DFT results

compound, space group, case, method, remark, result, expt.
Ti6AuZn (211), Pm-3, -, r2SCAN meta-GGA, -, r²SCAN adsorption energy of H -1.20 eV; r²SCAN adsorption energy of O -3.77 eV; E_ads(H) − E_ads(O) (r2SCAN) 2.57 eV, -
Ba2Pd5Ge4, Cmce, -, r2SCAN meta-GGA, -, bulk elastic modulus 84 GPa, -
LiPd6Pb, Fm-3m, (110) surface, r2SCAN meta-GGA, -, work function φ 4.4 eV, -
Sc3AsSe2, Immm, -, r2SCAN+rVV10, -, volume 20 Å^3/atom, -
La3Sb2S, Fddd, -, r2SCAN+rVV10, -, bulk elastic modulus 64 GPa, -
Sc3TaRu4 (104), I4/mmm, -, r2SCAN meta-GGA, -, work function φ 3.6 eV, -
ordered K0.5Na0.5GaO2, I-4, -, HSE06 hybrid DFT, -, calculated smallest direct gap 4.58 eV, -
CsHoCdTe3, Cmcm, -, r2SCAN+rVV10, -, E_f -1.3 eV per atom, -
cubic BaTiO3, Pm-3m, -, r2SCAN+rVV10, -, volumetric mass density 6.13 g/cc; formation energy with respect to competing phases 6 meV per atom; cohesion energy 6.61 eV per atom, density 6 g/cm³ (cubic perovskite)
CsAg3Se2, C2/m, -, r2SCAN meta-GGA, -, volume 26 Å^3/atom, volume 26.02 Å³/atom (diffraction)
CsNdO2, P63/mmc, -, r2SCAN meta-GGA, -, volumetric mass density 6.34 g/cc; formation energy with respect to competing phases -66 meV per atom, "CsNdO2 (β-RbScO2 type, P-6m2): density 6.28 g/cm³ (powder)"
BaTm2Te4, Pnma, -, HSE06 hybrid DFT, 4f levels left out, calculated energy gap 1.4 eV, -
M-SmTaO4, -, -, HSE06 hybrid DFT, 4f levels left out, calculated energy gap 5.7 eV, optical gap 3.68 eV (diffuse reflectance)
Fe2AlSi (110), Pm-3m, -, r2SCAN meta-GGA, -, E_surf 1.9 J/m², -
Sr3Pt2 (11-20), R-3, -, r2SCAN+rVV10, -, E_surf 0.8 J/m², -
Co16SiO3(CO3)15, R32, -, r2SCAN+U, -, volume 9 Å^3/atom, -